Calculated properties

Task: estimate the MACE-MPA-0+D3(BJ) (machine-learned potential) result for monoclinic In3ScSe4Te2 [Cm].
Answer: compression modulus 32 GPa

Q: What does r²SCAN give for Ta3In [P63/mmc]?
A: The N(E) within ~0.2 eV of EF is 1.216 states/eV per atom.

Task: estimate the PBEsol result for Sc2In3N5 [Imm2] (remark: without LO-TO splitting).
Answer: highest phonon wavenumber at q = 0 (without LO–TO splitting) 618 cm⁻¹

Task: estimate the HSE06 result for trigonal GaK2O2F [P-3m1].
Answer: computed Eg (direct) 5.103 eV, isotropic shear modulus μ (Hill approximation) 37.84 GPa, Hill Young's modulus EH 99.67 GPa, single-crystal elastic constant C11 134.3 GPa, single-crystal elastic constant C12 88.82 GPa and single-crystal elastic constant C13 44.20 GPa

Q: What does MACE-MPA-0 (machine-learned potential) give for HfMo2CN2 [I4mm]?
A: The atomic volume is 11.0 Å³ per atom.

Q: What does PBEsol give for orthorhombic AlGa5N6 [Cmmm]?
A: The total (electronic + ionic) dielectric constant is 44.4.

Q: What does PET-OMAD-S (machine-learned potential) give for stannite Cu2CdSnS4 [I-42m] (-1.2% uniaxial strain along [001])?
A: The lowest optical phonon frequency at Γ (imaginary shown as negative) is 59.63 cm⁻¹.

Task: estimate the PBEsol result for monoclinic Ga2STe2 [Cc].
Answer: compression modulus 26 GPa

Q: What does r²SCAN give for monoclinic SnSiGe3O9 [C2]?
A: The average electronic part of the relative permittivity is 3.636 and the direction-averaged n(0) is 1.907.

Task: estimate the HSE06 result for monoclinic Al3GaP3As [Pm].
Answer: lattice constant a 6.408 angstrom, b 3.901 angstrom, lattice constant c 6.750 angstrom, ρ_calc 3.135 g/cc, nearest-neighbor distance averaged over all atoms 2.379 angstrom and β angle of the conventional unit cell 90.01 °

Q: What does DSH give for rhombohedral LiCsS [R-3m]?
A: The computed Eg (direct) is 2.867 eV.

Q: What does SOGGA11 give for tetragonal Be2SrP2 [I4/mmm]?
A: The atomic volume is 17.7 Å³ per atom.

Q: What does N12 give for trigonal Cd2MgO3 [P-3m1] (under biaxial strain of +0.75% in the (0001) plane)?
A: The atomic volume is 11.8 Å³ per atom.

Q: What does HSE06 give for hexagonal SrCa2I6 [P-62m]?
A: The ΔHf is -1.77 eV atom⁻¹.

Experimentally, unstrained HfO2 (monoclinic, P21/c) has a smallest direct gap of 5.61 eV (powder, 300 K, diffuse reflectance).
Q: What does HSE06 give for o-hafnia [Pca21] (-2% axial strain in the [010] direction)?
A: The computed Eg (direct) is 6.217 eV.

Task: estimate the r²SCAN result for tetragonal Cu3ZrS4 [I-42m].
Answer: ρ_calc 4.388 g/cc, nearest-neighbor distance averaged over all atoms 2.310 angstrom, lattice constant a 5.371 angstrom, lattice constant c 10.76 angstrom and average distance from the Zr site to its 4 nearest neighbors 2.436 angstrom